DFT results

Task: estimate the r²SCAN+D4 result for Cs$_2$MgI$_3$Cl (space group Immm, No. 71) (remark: without LO-TO splitting).
Answer: maximum zone-center phonon frequency (no LO-TO splitting) 207 cm-1

Q: What does r²SCAN+D3(BJ) give for SbGaSSe$_2$ (space group R3m, No. 160) (remark: without LO-TO splitting)?
A: The maximum zone-center phonon frequency (no LO-TO splitting) is 406 cm-1.

Task: estimate the DFT-r2SCAN result for YNiSb (yttrium nickel antimonide) (space group P6$_3$/mmc, No. 194) (remark: without LO-TO splitting).
Answer: maximum zone-center phonon frequency (no LO-TO splitting) 245 cm-1

Q: What does PET-OMAD-S+D3(BJ) (machine-learned potential) give for CdHgZn$_2$Se$_4$ (cadmium mercury zinc selenide) (space group P3m1, No. 156) (remark: without LO-TO splitting)?
A: The maximum zone-center phonon frequency (no LO-TO splitting) is 235 cm-1.

Task: estimate the DFT-PBEsol result for intermetallic Hf$_3$TaPd$_2$ (space group P4mm, No. 99) (remark: without LO-TO splitting).
Answer: maximum zone-center phonon frequency (no LO-TO splitting) 177 cm-1

Q: What does SevenNet-l3i5 (machine-learned potential) give for CsNaZn$_2$Sb$_2$ (cesium sodium zinc antimonide) (space group P$\bar{3}$m1, No. 164) (remark: without LO-TO splitting)?
A: The maximum zone-center phonon frequency (no LO-TO splitting) is 183 cm-1.

Q: What does GAM give for Mo$_2$C (dimolybdenum carbide) (space group R$\bar{3}$m, No. 166) (remark: without LO-TO splitting)?
A: The maximum zone-center phonon frequency (no LO-TO splitting) is 629 cm-1.

Q: What does DFT-r2SCAN give for MgIn2TiO6 (space group R3) (remark: without LO-TO splitting)?
A: The maximum zone-center phonon frequency (no LO-TO splitting) is 677 cm-1.

Q: What does rVV10 give for α-PbO (space group P4/nmm) (+3% biaxial strain in the (110) plane) (remark: without LO-TO splitting)?
A: The maximum zone-center phonon frequency (no LO-TO splitting) is 389 cm-1.

Q: What does r²SCAN+D3(BJ) give for Bi4SOSe2Cl4 (space group Cm) (+4.5% uniaxial strain along [001]) (remark: without LO-TO splitting)?
A: The maximum zone-center phonon frequency (no LO-TO splitting) is 484 cm-1.

Q: What does DFT-PBEsol give for InAlBSb3 (space group Cm) (remark: without LO-TO splitting)?
A: The maximum zone-center phonon frequency (no LO-TO splitting) is 537 cm-1.

Q: What does PET-OMAD-S+D3(BJ) (machine-learned potential) give for TiSiC$_2$ (space group P6$_3$mc, No. 186) (remark: without LO-TO splitting)?
A: The maximum zone-center phonon frequency (no LO-TO splitting) is 806 cm-1.

Task: estimate the PET-OMat-S (machine-learned potential) result for LaTaO$_4$ (lanthanum tantalate) (space group I4$_1$/amd, No. 141) (remark: without LO-TO splitting).
Answer: maximum zone-center phonon frequency (no LO-TO splitting) 873 cm-1
Experiment gives LaTaO4 (P21/c) a highest zone-centre phonon of 832 cm⁻¹ (polycrystal, 97.5% dense, infrared reflectivity fit).

Q: What does HSE06+D3(BJ) give for SnBiTe$_3$ (tin bismuth telluride) (space group R$\bar{3}$, No. 148) (remark: without LO-TO splitting)?
A: The maximum zone-center phonon frequency (no LO-TO splitting) is 220 cm-1.

Q: What does PET-MAD-S 1.6 (machine-learned potential) give for stannite copper cadmium tin sulfide (+1.2% uniaxial deformation along [100]) (remark: without LO-TO splitting)?
A: The maximum zone-center phonon frequency (no LO-TO splitting) is 329 cm-1.

Q: What does DFT-PBEsol give for MgCdZn2S4 (space group R3m) (-3.6% uniaxial strain along [11-20], other dimensions held) (remark: without LO-TO splitting)?
A: The maximum zone-center phonon frequency (no LO-TO splitting) is 397 cm-1.

Q: What does HSEsol give for AgCd2AlTe4 (space group I-42m) (at 1.5 GPa) (remark: without LO-TO splitting)?
A: The maximum zone-center phonon frequency (no LO-TO splitting) is 322 cm-1.

Q: What does DFT-HSE06 give for TiSn2O6 (space group P-31m) (on the lattice of ZrSn2O6) (remark: without LO-TO splitting)?
A: The maximum zone-center phonon frequency (no LO-TO splitting) is 645 cm-1.

Q: What does DFT-r2SCAN give for NaO$_3$ (sodium ozonide) (space group P2$_1$, No. 4) (+1% uniaxial deformation along [001]) (remark: doubtful: the differences between the cells may be largely numerical noise or rounding; without LO-TO splitting)?
A: The maximum zone-center phonon frequency (no LO-TO splitting) is 1083 cm-1.

Task: estimate the DFT-PBEsol result for Cu3Au-type Pt$_3$Cd (in the unit cell of Pt$_3$Ag) (remark: doubtful: differences from other cells or methods may come from unequal k-meshes, smearings or other settings; without LO-TO splitting).
Answer: maximum zone-center phonon frequency (no LO-TO splitting) 211 cm-1

Q: What does MACE-MPA-0 (machine-learned potential) give for intermetallic Y$_2$PdGa (space group P4/mmm, No. 123) (remark: without LO-TO splitting)?
A: The maximum zone-center phonon frequency (no LO-TO splitting) is 146 cm-1.

Task: estimate the PET-MAD-S 1.6 (machine-learned potential) result for NaAcTe$_2$ (sodium actinium telluride) (space group P6$_3$/mmc, No. 194) (remark: without LO-TO splitting).
Answer: maximum zone-center phonon frequency (no LO-TO splitting) 144 cm-1

Task: estimate the DFT-PBEsol result for BeZnS$_2$ (beryllium zinc sulfide) (space group P$\bar{4}$m2, No. 115) (P = 6 GPa) (remark: without LO-TO splitting).
Answer: maximum zone-center phonon frequency (no LO-TO splitting) 608 cm-1

Task: estimate the DFT-PBEsol result for Ga2O3 (space group R3m) (remark: without LO-TO splitting).
Answer: maximum zone-center phonon frequency (no LO-TO splitting) 692 cm-1
Measurements on Ga2O3 (monoclinic beta, C2/m) find a highest zone-centre phonon of 766.7 cm⁻¹ (single crystal, 300 K, Raman scattering).

Task: estimate the DFT-PBEsol result for intermetallic Zr$_2$TiNi (space group P4/mmm, No. 123) (remark: without LO-TO splitting).
Answer: maximum zone-center phonon frequency (no LO-TO splitting) 250 cm-1

Q: What does DFT-PBEsol give for intermetallic Zr$_5$Zn (space group P4/mmm, No. 123) (remark: without LO-TO splitting)?
A: The maximum zone-center phonon frequency (no LO-TO splitting) is 195 cm-1.

Task: estimate the PET-OMat-S (machine-learned potential) result for CaPb$_2$MoO$_6$ (calcium lead molybdenum oxide) (space group C2/m, No. 12) (remark: without LO-TO splitting).
Answer: maximum zone-center phonon frequency (no LO-TO splitting) 719 cm-1

Q: What does DFT-r2SCAN give for Cd$_2$Be$_2$S$_3$Se (space group Amm2, No. 38) (P = 2.5 GPa) (remark: without LO-TO splitting)?
A: The maximum zone-center phonon frequency (no LO-TO splitting) is 547 cm-1.

Task: estimate the MACE-MPA-0 (machine-learned potential) result for Zr2PdNi3In2 (space group P-4m2) (remark: without LO-TO splitting).
Answer: maximum zone-center phonon frequency (no LO-TO splitting) 183 cm-1

Task: estimate the DFT-PBEsol result for intermetallic BaIn$_2$ (space group Fd$\bar{3}$m, No. 227) (remark: without LO-TO splitting).
Answer: maximum zone-center phonon frequency (no LO-TO splitting) 155 cm-1

Task: estimate the DFT-PBEsol result for Ca$_8$SnGeP$_2$ (space group I4/mmm, No. 139) (P = 2 GPa) (remark: without LO-TO splitting).
Answer: maximum zone-center phonon frequency (no LO-TO splitting) 236 cm-1

Task: estimate the optB88-vdW result for intermetallic TaAu$_4$ (space group I4/m, No. 87) (remark: without LO-TO splitting).
Answer: maximum zone-center phonon frequency (no LO-TO splitting) 142 cm-1